Calculated properties

[r²SCAN] orthorhombic Mn2Pt [Pnma]: atomic volume = 15 Å^3/atom
[r²SCAN] hexagonal LiCl (lithium chloride) [P63/mmc], non-spin-polarized: atomic volume = 17 Å^3/atom [expt.: LiCl (Fm-3m): volume 17.00 Å³/atom (diffraction)]